Q: What does DFT-LDA give for Pt5Zn3 (Pbam) (using the Pt5Al3 cell parameters)?
A: The density of electronic states g(E) within roughly 0.4 eV on either side of the Fermi level is 0.541 states/eV per atom.

Task: estimate the DFT-LDA result for C12H14Cl2P2O8 (P-1) (remark: doubtful).
Answer: electron band mass 3.10 m0

Task: estimate the MACE-MPA-0 (machine-learned potential) result for La2Co4InGa3 (P-4m2) (+1% uniaxial strain along [001]).
Answer: strain energy Es 0.349 meV atom⁻¹ and uniaxial normal stress (compression negative) 0.595 GPa

Task: estimate the r2SCAN meta-GGA result for Ba2MgSb2 (P-3m1).
Answer: enthalpy of formation -0.8 eV per atom

Q: What does HSE06@PBE give for β-quartz silicon(IV) oxide (+1.6% [0001] uniaxial strain, lateral dimensions fixed)?
A: The calculated Eg^dir is 7.617 eV.
As measured, unstrained SiO2 (P42/mnm) has an optical gap of 8.75 eV (single crystal, 290 K, optical absorption threshold).

Q: What does HSE12s give for Mo5Ni (C2/m)?
A: The density of electronic states g(E) within roughly 0.2 eV on either side of the Fermi level is 0.568 states/eV per atom.

Task: estimate the DFT (PBEsol) result for NaBaTiBiO6 (F-43m) (remark: doubtful).
Answer: orientationally averaged effective hole mass (harmonic average) 1.297 m0

Task: estimate the DFT (PBEsol) result for VMnAl2 (P4/mmm) (+3% (001) biaxial strain).
Answer: local orbital moment on the most magnetic species 0.029 μ_B, strain energy Es 8.663 meV atom⁻¹ and average in-plane stress (tensile positive) 4.192 GPa

Q: What does GW (G₀W₀@PBEsol) give for an isolated sheet of Hf4ZrSe10 (+3% equibiaxial in-plane strain)?
A: The calculated E_gap is 2.2 eV.

Task: estimate the r2SCAN meta-GGA result for Ti2FeAuCo2Al2 (P-4m2) (+1.5% biaxial strain in the (001) plane, other dimensions held).
Answer: calculated E_gap 0.0 eV

Task: estimate the HSE06 hybrid DFT result for Mg2GaAl3O8 (R3m) (-1.2% (10-10) biaxial strain).
Answer: calculated E_gap 5.6 eV

Task: estimate the DFT (PBEsol) result for Mn2CoGe (F-43m) (remark: doubtful).
Answer: density of electronic states g(E) within roughly 0.2 eV on either side of the Fermi level 0.836 states/eV per atom, mean Fermi velocity ⟨vF⟩ 1.232 10⁵ m/s, spin polarisation near the Fermi level 97.02 %, polycrystalline shear modulus in the Voigt-Reuss-Hill approximation 89.96 GPa, Young's modulus (Voigt–Reuss–Hill average) 237.4 GPa and elastic modulus C11 277.9 GPa